DFT results

Within PBE+D3(BJ), Ti$_{2}$Sn$_{3}$S$_{10}$ (C2/m, No. 12) is found to have a calculated E$_{gap}$ of 0.50 eV. C substituting for N (site 2 of 2) in BN (P-6m2) (1 in 18) was studied in r2SCAN+rVV10, where its total magnetic moment per cell equals 1 Bohr magnetons and its largest on-site spin moment equals 0.315 Bohr magnetons. A 2D sheet of Sb$_{3}$GaSe$_{4}$Te$_{2}$ (Cm, No. 8) (1 ML) was studied in r2SCAN+D3(BJ), where its cleavage energy E$_{cl}$ equals 0.32 J/m2. PdPtSbSn (P3m1, No. 156) was studied in PET-OMAD-S (machine-learned potential), where its volume per atom equals 20.1 Å³ per atom. Within r²SCAN, the (11$\bar{2}$0) CsCd$_{4}$P$_{3}$ surface (R$\bar{3}$m, No. 166) (film thickness 10.9 Å) is found to have a γ$_{surf}$ of 0.45 J/m2. Within r²SCAN, Ga substituting for Si in β-Si3N4 (P63/m) (1 in 12) (remark: doubtful: the moment doesn't fit the electron count, so bands are partly filled on this k-mesh) is found to have a total magnetic moment per cell of 0.777 Bohr magnetons and a largest on-site spin moment of 0.192 Bohr magnetons. GaBNP (R3m, No. 160) was studied in GGA-PBE, where its volume per atom equals 12.0 Å³ per atom. Within GGA-PBEsol, a niobium atom occupying a tantalum lattice site in lacunar spinel GaTa$_{4}$Se$_{8}$ (x_Nb = 6.25%) (remark: doubtful: the cells may differ in a second way, such as a distortion that only some of them made, so their differences needn't come from the stated change) is found to have an electronic density of states near the Fermi level (within about 0.4 eV) of 0.374 states/eV per atom. Within GGA-PBEsol, the (10-10) surface of hcp Hf (P63/mmc) (13.7 Å film) is found to have a work function φ of 3.99 eV. Measurements on Hf (P63/mmc) find a work function of 3.9 eV (commercially pure, 0.2-3% Zr). the (100) rutile tungsten dioxide surface (P4$_{2}$/mnm, No. 136) (film thickness 7.5 Å) was studied in GGA-PBE, where its work function φ equals 6.02 eV. In experiments on WO2 (P21/c), the work function is 4.95 eV. orthorhombic magnesium germanium nitride was studied in HSE06@PBE, where its calculated E$_{gap}$ equals 3.85 eV. Measurements on MgGeN2 (Pna21) find a band gap of 4.28 eV (film, optical transmittance). Within GFN1-xTB (tight binding), ZrMoSe$_{4}$ (P$\bar{6}$m2, No. 187) (remark: doubtful: it relaxed to a cell whose proportions differ from the given one's by over 8%) is found to have an electronic density of states near the Fermi level (within about 0.4 eV) of 0.417 states/eV per atom.